DFT results

Compound  Symmetry  Case  Method  Result  experimental value
InCaNH2  P-6m2  P = 2 GPa  PBE0  computed band-gap energy 2.26 eV  -
InAlN2  Pm  -  PBEsol  atomic volume 10.5 Å3/atom  -
MgZn3O4  P3m1  +1.2% biaxial strain in the (11-20) plane  rigid-ion Morse (force field)  lowest zone-center optical phonon frequency (negative if imaginary) 74.67 1/cm  -
tungstic oxide  Cmcm  -  r2SCAN  atomic volume 14.0 Å3/atom  WO3 (P21/c): volume 13.22 Å³/atom (diffraction)